Ba2PCl (R-3m): calculated and measured properties

### Lattice constant c
| source | value | notes |
|---|---|---|
| PBEsol | 22.33 Å | calculated |
| LDA | 21.87 Å | calculated |
| r2SCAN | 22.64 Å | calculated |
| lab | 22.71 Å | anti-α-NaFeO2 type |

### Volume
| source | value | notes |
|---|---|---|
| PET-OMAD-S (machine-learned potential) | 34.19 Å³/atom | calculated |
| r2SCAN | 35.57 Å³/atom | calculated |
| LDA | 32.7 Å³/atom | calculated |
| PBE | 35.95 Å³/atom | calculated |
| r2SCAN+rVV10 | 34.79 Å³/atom | calculated |
| SevenNet-l3i5+D3(BJ) (machine-learned potential) | 34.57 Å³/atom | calculated |
| MACE-MPA-0 (machine-learned potential) | 35.77 Å³/atom | calculated |
| revPBE+D3(BJ) | 34.86 Å³/atom | calculated |
| PET-OMat-S (machine-learned potential) | 36.38 Å³/atom | calculated |
| AM05 | 35.03 Å³/atom | calculated |
| PBEsol | 33.92 Å³/atom | calculated |
| SevenNet-l3i5 (machine-learned potential) | 35.75 Å³/atom | calculated |
| HSE06 | 35.69 Å³/atom | calculated |
| optB88-vdW | 35.78 Å³/atom | calculated |
| lab | 35.15 Å³/atom | diffraction |

### Density
| source | value | notes |
|---|---|---|
| PBEsol | 4.174 g/cm³ | calculated |
| r2SCAN+rVV10 | 4.07 g/cm³ | calculated |
| HSE06 | 3.97 g/cm³ | calculated |
| HSEsol | 4.13 g/cm³ | calculated |
| r2SCAN | 3.98 g/cm³ | calculated |
| PBE | 3.94 g/cm³ | calculated |
| LDA | 4.32 g/cm³ | calculated |
| lab | 4.01 g/cm³ | anti-α-NaFeO2 type |